[PET-OMat-S (machine-learned potential)] indium(I) bromide (space group Cmcm): V/N = 34.1 Å³ per atom [experiment: volume 32.67 Å³/atom (diffraction)]
[SevenNet-l3i5 (machine-learned potential)] ZrSi3O8 (space group P2/m): V/N = 9.2 Å³ per atom
[rev-vdW-DF2] Cd4SSe3 (space group P2/m), at 6 GPa: calculated bandgap energy = 0.00 eV
[r²SCAN] Al5P3As2 (space group I-4m2), -1.5% (110) biaxial strain (remark: without LO-TO splitting): maximum zone-center phonon frequency (no LO-TO splitting) = 467 cm^-1
[vdW-DF-cx] cubic PZO (space group Pm-3m): V/N = 14.4 Å³ per atom [experiment: PbZrO3 (Pbam): volume 14.27 Å³/atom (100 K, diffraction)]
[GGA-PBEsol] In2GaSb3 (space group P3m1): N(E) within ~0.2 eV of EF = 0.042 states/eV per atom, Voigt–Reuss–Hill shear modulus = 22.74 GPa, Hill Young's modulus EH = 58.37 GPa, elastic stiffness coefficient c11 = 78.22 GPa, elastic stiffness coefficient c12 = 29.46 GPa, elastic stiffness coefficient c13 = 25.73 GPa
[rigid-ion Morse (force field)] Ca2TiSiO6 (space group P4/mmm), [110] axis strained uniaxially by -0.5%: V/N = 10.5 Å³ per atom [experiment: unstrained Ca2TiSiO6 (Fm-3m): volume 10.17 Å³/atom (diffraction)]
[AM05] MoSiC2 (space group P-4m2), +3% biaxial strain in the (001) plane, other dimensions held: N(E) within ~0.2 eV of EF = 0.651 states/eV per atom, average vF = 4.006 10⁵ m/s, E_strain = 27.46 meV per atom, average in-plane normal stress (+ tensile, − compressive) = 11.92 GPa
[PBE+D3(BJ)] rhombohedral antimony triselenide (space group R-3m): Voigt–Reuss–Hill shear modulus = 26.40 GPa, Hill Young's modulus EH = 65.12 GPa, elastic stiffness coefficient c11 = 93.91 GPa, elastic stiffness coefficient c12 = 24.82 GPa, elastic stiffness coefficient c13 = 25.01 GPa, elastic stiffness coefficient c33 = 47.46 GPa
[GGA-PBEsol] La2ScAlO6 (space group I4/m), in the Lu2ScAlO6 lattice: average nearest-neighbor distance ⟨dNN⟩ = 1.968 Å, avg. NN distance at the La site (4 neighbors) = 2.413 Å
[BLYP] MgZn2O3 (space group P3m1) (remark: doubtful: it includes the strain energy of another functional's geometry): formation energy from the elements = -1.97 eV atom⁻¹
[PBE+D3(BJ)] ZnB2I8 (space group P-3m1): formation energy from the elements = -0.24 eV atom⁻¹